DFT results

We ran an estimate of Ce³⁺'s light (r²SCAN+U ΔSCF and a learned potential's force constants, scaled to measurement) on Sr3Al2N4 in Pnna and found that its estimated Ce³⁺ 5d→4f emission energy is 2.06 eV.
When AlYCaGeO6 in Pc, No. 7 is calculated with HSE06, the calculated Eg^dir is 6.47 eV, the ρ is 5.26 g/cc and the energy relative to competing phases is 65 meV atom⁻¹.
When PtRh2Os in I4/mmm, No. 139 is calculated with r2SCAN, the ρ is 17.39 g/cc, the energy relative to competing phases is 57 meV atom⁻¹, the cohesive energy is 6.13 eV/atom and the DOS at EF is 0.92 per eV per atom.
We ran r2SCAN on TaAlPbBaO6 in F-43m, No. 216 and found that its elastic shear modulus is 104 GPa and its modulus of elasticity is 263 GPa.
We ran r2SCAN on Pt4B in P-3m1, No. 164 and found that its calculated energy gap is 0.00 eV.
Experimentally, Ca2P2O7 (phase not stated) has a formation enthalpy of -3336.7 kJ/mol, or -3.1439 eV/atom (298 K). We ran r²SCAN+rVV10 on dicalcium diphosphate (Ca2P2O7) in C2/c, No. 15 and found that its formation energy is -3.03 eV/atom.
We ran r²SCAN+rVV10 on CdHg14Te15 in Pm, No. 6 and found that its total magnetic moment per atom is 0.00 Bohr magnetons per atom.
When Ni6WSb in P2_1/m, No. 11 is calculated with r2SCAN, the total magnetic moment per atom is 0.00 Bohr magnetons per atom.
Experimentally, GeO2 (P3121) has a formation enthalpy of -131.7 kcal/mol, or -1.904 eV/atom (quartz type). We ran r²SCAN+U+rVV10 on α-quartz germanium(IV) oxide and found that its formation energy is -1.84 eV/atom.
When Mn11Na4O24 in P1, No. 1 is calculated with r²SCAN+U, the formation energy is -1.86 eV/atom.
When Fe3Ti2Sb2 in R3m, No. 160 is calculated with r2SCAN, the largest atom-resolved magnetic moment is 1.53 μB, the magnetisation μ0M is 0.00 T, the magnitude of the spin polarisation P at the Fermi energy is 0.00 % and the energy gain of the FM state over the most stable alternative spin configuration is -37 meV per magnetic atom.
We ran HSE06 on InBe2LiTe4 in Pc, No. 7 and found that its calculated energy gap is 2.04 eV.
When Ra2Fe2GeO7 in P21 (elements: metals) is calculated with r²SCAN+U, the lowest energy change on exchanging the positions of two dissimilar atoms is 0.12 eV.
We ran r²SCAN+rVV10 on a (110)-oriented Al2Ga2Zn15HgS16Cl12 surface in P-4, No. 81 (against: water) and found that its ionization energy (IE) calculated with a semilocal XC functional is 6.98 eV and its CBM depth below vacuum (semi-local functional) is 4.83 eV.
We ran r²SCAN+rVV10 on Na16Hg3Te8 in R3m and found that its formation energy is -0.96 eV/atom.
When magnesium hafnate (MgHfO3) in P6_3cm, No. 185 is calculated with HSE06, the calculated Eg^dir is 6.61 eV.